1. W2Re2S5Te3 (space group P3m1), -1% biaxial strain in the (0001) plane: r2SCAN+D3(BJ) density of states N(E) averaged over approximately E_F ± 0.4 eV 0.330 states/eV per atom, energy difference ΔE with respect to the unstrained lattice 2.727 meV per atom, average in-plane stress (tensile positive) -2.259 GPa
2. CSi₆Sn₃ (space group #44): PBEsol formation energy per atom 0.35 eV per atom
3. Ba2FeNi3P8 (space group P-4m2): PBEsol formation energy per atom -0.72 eV per atom
4. AgCuGeTe₄Zn (space group #82): BEEF-vdW density of states N(E) averaged over approximately E_F ± 0.2 eV 0.103 states/eV per atom
5. Ca2SiS4 (space group P21/m): HSE06 calculated lowest direct band-gap energy E_dir 3.886 eV, hole effective mass m_h* harmonically averaged over directions 0.759 m₀
6. intermetallic MoAu₃ (space group #166): EAM (force field) (remark: without LO-TO splitting) top zone-centre optical mode 156 cm-1
7. PSc₃Te₂ (space group #15): r2SCAN average of the 6 shortest interatomic distances from the Te site 2.963 Å
8. copper niobium oxide CuNb₂O₆ (space group #136): HSE12 calculated band-gap energy 3.50 eV; vs experimental value: CuNb2O6 (phase not stated): band gap 1.9 eV
9. tin oxide SnO₂ (space group #227): PBEsol mean atomic volume 14.9 Å³ per atom; vs experimental value: SnO2 (P42/mnm): volume 11.92 Å³/atom (diffraction)
10. Ir3NiCu2 (space group P4mm): BEEF-vdW density of states N(E) averaged over approximately E_F ± 0.2 eV 1.045 states/eV per atom
11. Mo2TaNbAs6 (space group Cm), at 12 GPa: HISS density of states N(E) averaged over approximately E_F ± 0.2 eV 0.252 states/eV per atom
12. ReSSe (space group #8): r2SCAN+D3(BJ) mass density 8.600 g/cm^3, mean NN distance 2.406 Å, unit-cell parameter a 12.75 Å, cell length b 3.178 Å, unit-cell edge length c 9.884 Å, lattice angle β of the conventional cell 120.7 °
13. ordered Mg₀.₅Zn₀.₂₅Cd₀.₂₅Se₀.₂₅Te₀.₇₅ (space group #6): r2SCAN mean atomic volume 31.0 Å³ per atom
14. AgZrPO5 (space group C2/c): HSE06 calculated lowest direct band-gap energy E_dir 4.705 eV
15. MnSn2TaO8 (space group Immm): PBEsol+DMFT largest persistent d-electron local moment in the paramagnet 3.892 μB, largest instantaneous d-electron local moment 3.967 μB
16. C₃₀H₃₆Br₂N₂S₄ (space group #2): LDA hole effective mass m_h* harmonically averaged over directions 4.872 m₀